DFT results

| compound | symmetry | system | experiment | theory | remark | result |
|---|---|---|---|---|---|---|
| A15 Nb$_3$Te | - | - | - | DFT (LDA) | - | mean density of states in a window of roughly ±0.4 eV centred on E$_F$ 0.498 states/eV per atom |
| Hf2TiSi2 | P4/mbm | neutral Ti-on-Hf antisite, 30-atom cell | - | DFT-r2SCAN | - | mean density of states in a window of roughly ±0.4 eV centred on E$_F$ 0.731 states/eV per atom |
| triclinic Ba$_8$IrO$_2$ | P$\bar{1}$, triclinic | neutral barium vacancy (VBa) (11-fold site), 33-atom cell | - | DFT-PBEsol | - | mean density of states in a window of roughly ±0.4 eV centred on E$_F$ 0.906 states/eV per atom |
| Ti$_2$ZnN MAX phase | - | vanadium substituting for titanium, 1 in 16 | - | BEEF-vdW | - | mean density of states in a window of roughly ±0.4 eV centred on E$_F$ 0.570 states/eV per atom |
| Cr3Fe3GeAs2 | P31m | - | - | HSE12s | - | mean density of states in a window of roughly ±0.4 eV centred on E$_F$ 0.210 states/eV per atom; spin polarization P close to the Fermi level 75.38 %; maximum atom-resolved spin moment 4.096 μ_B |
| monoclinic AlSbSe$_4$ | C2/m, monoclinic | - | - | TASK | - | mean density of states in a window of roughly ±0.4 eV centred on E$_F$ 0.381 states/eV per atom |
| tetragonal Hf$_4$Ir$_3$Zn | I4/mmm, tetragonal | neutral iridium antisite on the zinc site (IrZn), 32-atom cell | - | MGGAC | - | mean density of states in a window of roughly ±0.4 eV centred on E$_F$ 0.545 states/eV per atom |
| trigonal Mo$_2$Cr$_2$CN$_3$ | P3m1, trigonal | vanadium substituting for chromium (site 1 of 2), 12.5% V | - | DFT-r2SCAN | - | mean density of states in a window of roughly ±0.4 eV centred on E$_F$ 0.425 states/eV per atom |
| tetragonal FeSn$_2$ | I4/mcm, tetragonal | - | ordered moment 1.7 μB (for Fe, at 5 K) | DFT-HSE06 | not the ground state | mean density of states in a window of roughly ±0.4 eV centred on E$_F$ 0.302 states/eV per atom; spin polarization P close to the Fermi level 0.66 %; maximum atom-resolved spin moment 2.687 μ_B |
| tetragonal LaRhP | I4$_1$md, tetragonal | chlorine substituting for phosphorus (ClP), 1 in 10 | - | DFT-r2SCAN | - | mean density of states in a window of roughly ±0.4 eV centred on E$_F$ 0.508 states/eV per atom |
| trigonal Ag$_2$Cu$_3$Al$_2$ | P3m1, trigonal | palladium substituting for silver (PdAg) (next to 9 Ag and 3 Al), 25% Pd | - | DFT-HSE06 | doubtful: differences from other cells or methods may come from unequal k-meshes, smearings or other settings | mean density of states in a window of roughly ±0.4 eV centred on E$_F$ 0.209 states/eV per atom |
| monoclinic Pt$_5$P$_2$ | C2/c, monoclinic | - | - | v2-sregTM | - | mean density of states in a window of roughly ±0.4 eV centred on E$_F$ 0.424 states/eV per atom |
| tetragonal Mg$_6$RhAg | I4/mmm, tetragonal | neutral silver vacancy (VAg), 72-atom cell | - | r2SCAN+D3(BJ) | - | mean density of states in a window of roughly ±0.4 eV centred on E$_F$ 0.332 states/eV per atom |
| triclinic Sn$_5$SiGe$_6$ | P1, triclinic | neutral germanium antisite on the tin site (GeSn) (next to 1 Ge, 2 Si and 1 Sn), 24-atom cell | - | HSE12s | - | mean density of states in a window of roughly ±0.4 eV centred on E$_F$ 0.053 states/eV per atom |
| Si4GeSn3 | Cmm2 | neutral Si vacancy (next to 1 Ge, 2 Si and 1 Sn), 32-atom cell | - | mBEEF | - | mean density of states in a window of roughly ±0.4 eV centred on E$_F$ 0.200 states/eV per atom |
| tetragonal Fe$_3$Co$_2$Pt$_7$Ni$_2$ | P4/mmm, tetragonal | aluminum substituting for platinum (AlPt) (next to 8 Co and 4 Pt), 7.14% Al | - | DFT-r2SCAN | - | mean density of states in a window of roughly ±0.4 eV centred on E$_F$ 0.806 states/eV per atom; spin polarization P close to the Fermi level -57.24 %; net spin magnetization integrated over the cell 33.71 μ_B; maximum atom-resolved spin moment 3.262 μ_B |
| rhombohedral BaO$_2$F | R3m, rhombohedral | neutral native fluorine interstitial ($\mathrm{F_{i}}$), 32-atom cell | - | DFT-PBEsol | - | mean density of states in a window of roughly ±0.4 eV centred on E$_F$ 0.714 states/eV per atom |
| monoclinic AuSn$_3$ | C2, monoclinic | neutral tin antisite on the gold site (SnAu), 32-atom cell | - | DFT (LDA) | - | mean density of states in a window of roughly ±0.4 eV centred on E$_F$ 0.457 states/eV per atom |
| AlB2-type TiB$_2$ | P6/mmm, hexagonal | - | - | revTPSS | - | mean density of states in a window of roughly ±0.4 eV centred on E$_F$ 0.136 states/eV per atom |
| Hf3Zr4N7 | C2/m | neutral Hf vacancy (site 2 of 2), 42-atom cell | - | r2SCAN+SOC | - | mean density of states in a window of roughly ±0.4 eV centred on E$_F$ 0.280 states/eV per atom |
| rhombohedral SnGe$_6$ | R$\bar{3}$m, rhombohedral | neutral germanium vacancy (VGe) (site 5 of 6), 42-atom cell | - | DFT-r2SCAN | - | mean density of states in a window of roughly ±0.4 eV centred on E$_F$ 0.164 states/eV per atom |
| rhombohedral Sc$_4$Pd$_2$AuIn | R$\bar{3}$m, rhombohedral | nickel substituting for palladium (NiPd), 1 in 8 | - | DFT-r2SCAN | - | mean density of states in a window of roughly ±0.4 eV centred on E$_F$ 0.693 states/eV per atom |
| Ta4VMoC4 | P-1 | - | - | DFT-HSE06 | - | mean density of states in a window of roughly ±0.4 eV centred on E$_F$ 0.436 states/eV per atom |
| tetragonal WTiO$_4$ | I$\bar{4}$m2, tetragonal | fluorine substituting for oxygen (FO) (next to 2 Ti and 1 W), 5% F | - | DFT-HSE06 | doubtful: the cell isn't fully relaxed | mean density of states in a window of roughly ±0.4 eV centred on E$_F$ 0.139 states/eV per atom |
| hexagonal Hf$_5$Ge$_3$ | P6$_3$/mcm, hexagonal | - | - | OFR2 | - | mean density of states in a window of roughly ±0.4 eV centred on E$_F$ 0.494 states/eV per atom |
| Ca2MnTaO6 | P21/m | - | - | DFT-PBEsol | - | mean density of states in a window of roughly ±0.4 eV centred on E$_F$ 0.145 states/eV per atom; spin polarization P close to the Fermi level 90.77 %; maximum atom-resolved spin moment 3.582 μ_B |
| trigonal Ag$_3$Al$_5$ | P3m1, trigonal | zinc substituting for aluminum (ZnAl) (site 6 of 10), 3.33% Zn | - | DFT-r2SCAN | doubtful: differences from other cells or methods may come from unequal k-meshes, smearings or other settings | mean density of states in a window of roughly ±0.4 eV centred on E$_F$ 0.336 states/eV per atom |
| monoclinic RuCoNi$_6$Si$_8$ | Pm, monoclinic | aluminum substituting for silicon (AlSi) (site 7 of 8), 1 in 16 | - | DFT-HSE06 | - | mean density of states in a window of roughly ±0.4 eV centred on E$_F$ 0.169 states/eV per atom |
| orthorhombic MgScPt$_4$Si$_2$ | Amm2, orthorhombic | - | - | DFT (LDA) | - | mean density of states in a window of roughly ±0.4 eV centred on E$_F$ 0.306 states/eV per atom |
| hexagonal Nb$_2$NiAl$_3$ | P6$_3$/mmc, hexagonal | - | - | DFT-r2SCAN | - | mean density of states in a window of roughly ±0.4 eV centred on E$_F$ 0.460 states/eV per atom |
| hexagonal PdCu$_6$Zn | P$\bar{6}$m2, hexagonal | platinum substituting for palladium (PtPd), 1 in 6 | - | DFT-r2SCAN | - | mean density of states in a window of roughly ±0.4 eV centred on E$_F$ 0.314 states/eV per atom |
| tetragonal TaPd$_6$Zn | P4/mmm, tetragonal | - | - | DFT-r2SCAN | - | mean density of states in a window of roughly ±0.4 eV centred on E$_F$ 0.450 states/eV per atom |